DFT results

1. MgCd4Te5 [I-4m2]: PBEsol atomic volume 34.0 Å3/atom
2. NaH6SeO6F [R3]: SevenNet-0 (machine-learned potential) stiffness matrix element C44 16.21 GPa
3. Ti6MgAlC2 [P4/mmm]: r2SCAN density of states within about 0.2 eV of the Fermi energy 0.546 states/eV per atom
4. InGaAlAs3 [P3m1]: PBEsol shear modulus (VRH average) 34.37 GPa, Hill-averaged Young's modulus 87.53 GPa, stiffness matrix element C11 115.8 GPa, stiffness matrix element C12 41.80 GPa, stiffness matrix element C13 34.35 GPa, stiffness matrix element C33 127.3 GPa
5. LaMnSi2 [Cmcm]: PBEsol density of states within about 0.2 eV of the Fermi energy 0.445 states/eV per atom, electron spin polarization in an energy window around EF -20.86 %, largest single-site spin moment (m_max) 1.848 μ_B [experimental value: ordered moment 2.07 μB (for Mn, give or take 0.19, at 2 K, by neutron diffraction, on a powder)]
6. LiPbP [P42/mmc]: PBE ΔHf -0.17 eV per atom
7. RuNiGa2 [P4/mmm], under 6 GPa: LDA density of states within about 0.2 eV of the Fermi energy 0.344 states/eV per atom, average electron speed at the Fermi level 5.658 10⁵ m/s
8. LuRhCo [Imma]: r2SCAN calculated electronic band gap 0.00 eV
9. cuprite (copper(I) oxide), under biaxial strain of +4.5% in the (001) plane: PBE lowest optical-branch frequency at the BZ center (negative for an imaginary mode) 60.76 cm-1
10. ordered ZnS0.2Se0.4Te0.4 [Imm2]: r2SCAN calculated electronic band gap 1.55 eV
11. KTiOSe [Pmm2]: PBEsol lattice parameter along the a axis 3.486 Å, b 4.247 Å, cell parameter along the c axis 6.232 Å, density 3.275 g/cc, nearest-neighbor distance averaged over all atoms 2.235 Å, min. O–1NN distance 1.914 Å
12. alpha-tin: PBE (remark: without LO-TO splitting) ω_max(Γ) 176 cm-1 [experimental value: Sn (alpha (diamond cubic), Fd-3m): highest zone-centre phonon 196.7 cm⁻¹ (film, 300 K, Raman mapping)]
13. YSc3P4 [R-3m]: PET-OMAD-S (machine-learned potential) stiffness matrix element C44 81.67 GPa, ν (Hill average) 0.221, aggregate compressional wave velocity VP 6.780 km s⁻¹, polycrystalline transverse sound velocity 4.056 km s⁻¹, θD from the mean sound velocity 500.4 K
14. SrPd [Cmcm]: PET-MAD-S 1.6 (machine-learned potential) ΔHf -0.62 eV per atom
15. Ni2ZnPb [Fm-3m]: PBEsol ΔHf 0.07 eV per atom
16. MoSiC2 [R3m], +2.4% biaxial strain in the (10-10) plane: PBE atomic volume 12.1 Å3/atom
17. Ni3Ag3Sn2 [P4mm], under 2 GPa: r2SCAN density of states within about 0.2 eV of the Fermi energy 0.529 states/eV per atom
18. ZrNiGe2Si2 [C2]: LDA (remark: doubtful: it includes the strain energy of another functional's geometry) ΔHf -0.17 eV per atom
19. Mg2CrMoO8 [Amm2], -2.25% uniaxial strain along [100], other dimensions held: HSE06 (remark: doubtful: the run may have ended in a false, metastable or unconverged electronic or spin state) calculated Eg (direct) 3.867 eV
20. Ga2AlP3 [P3m1], ε = +2% along [0001], all other strain components zero: PET-OMAD-S (machine-learned potential) elastic strain energy 3.803 meV per atom, uniaxial stress σ (positive in tension) 3.007 GPa
21. ordered MoS0.5Se1.5 [P-6m2], under biaxial strain of -0.5% in the (0001) plane: PBE+D3(BJ) lattice parameter along the a axis 3.228 Å, cell parameter along the c axis 25.18 Å, density 6.736 g/cc, nearest-neighbor distance averaged over all atoms 2.483 Å, min. Mo–1NN distance 2.409 Å, distance from Mo to its farthest first-shell neighbor 2.526 Å
22. ordered CsI0.5Br0.5 [Fm-3m], under biaxial strain of +1.6% in the (001) plane: PBE elastic strain energy 1.950 meV per atom, mean in-plane normal stress in the tension-positive convention 0.398 GPa
23. Y2Sc3N5 [C2/m], under biaxial strain of -0.75% in the (001) plane: PBE elastic strain energy 2.049 meV per atom, mean in-plane normal stress in the tension-positive convention -3.105 GPa
24. Ce2YScO6 [P3m1]: PBE (remark: doubtful: it includes the strain energy of another functional's geometry) ΔHf -3.29 eV per atom